Simulation summary

In experiments on LiNbO3 (R3c), a = 5.147, c = 13.856 Å (trigonal, distorted ilmenite type, single crystal). At the B3LYP level, trigonal lithium niobate shows a lattice parameter a of 5.173 Å and a lattice parameter c of 13.986 Å.
According to OFR2, chalcopyrite AgFeSe2 in I-42d has a lattice parameter a of 5.829 Å and a lattice parameter c of 10.859 Å.
In the lab, YInO3 (P63cm) shows a = 6.273, c = 12.256 Å (powder X-ray diffraction). According to revPBE, yttrium indium oxide in P6_3cm has a lattice parameter a of 6.387 Å and a lattice parameter c of 12.433 Å.
Measurements on BiMn2O5 (Pbam) find a = 7.54, b = 8.534, c = 5.766 Å (diffraction, on the paper's own axes). At the AM05 level, mullite-type BiMn2O5 shows a lattice parameter a of 7.460 Å, a lattice parameter b of 8.537 Å and a lattice parameter c of 5.692 Å.
Experiment gives BaCuO5Tm2 (Pnma) a = 12.101, b = 5.628, c = 7.079 Å (diffraction, on the paper's own axes). At the DFT (r2SCAN) level, green phase BaCuO5Tm2 shows a lattice parameter a of 12.007 Å, a lattice parameter b of 5.594 Å and a lattice parameter c of 7.043 Å.
When RhTi (P4/mmm) is measured, a = 4.173 Å (CuAu type). According to revTPSS, L10 RhTi has a lattice parameter a of 2.930 Å and a lattice parameter c of 3.386 Å.
In experiments on SrGe2 (P-3m1), a = 4.104, c = 5.165 Å (experimental value quoted from Evers et al.). At the SCAN level, trigonal strontium digermanide shows a lattice parameter a of 4.113 Å and a lattice parameter c of 5.128 Å.
As measured, BeTe (F-43m) has a = 5.59 Å (zincblende). At the DFT (r2SCAN) level, BeTe in F-43m shows a lattice parameter a of 5.658 Å.
Experiment gives C2MgNa2O6 (R-3) a = 4.939, c = 16.382 Å (single crystal, synchrotron single-crystal XRD). At the B3LYP level, C2MgNa2O6 in R-3 shows a lattice parameter a of 4.951 Å and a lattice parameter c of 16.599 Å.
When Na (Im-3m) is measured, a = 4.225 Å (bcc, at low temperature). According to HSEsol, Na in Im-3m has a lattice parameter a of 4.201 Å.
In the lab, Al2O3 (R-3c) shows a = 4.759, c = 12.989 Å (α, corundum (ruby), single crystal, ruby, about 0.05% Cr2O3). According to DFT (PBE), alpha-alumina has a lattice parameter a of 4.807 Å and a lattice parameter c of 13.118 Å.
Measurements on AlO(OH) (Pmn21) find a = 2.832, b = 4.224, c = 4.713 Å (diffraction, on the paper's own axes). At the BLYP level, aluminum oxyhydroxide in Pmn2_1 shows a lattice parameter a of 2.872 Å, a lattice parameter b of 4.336 Å and a lattice parameter c of 4.842 Å.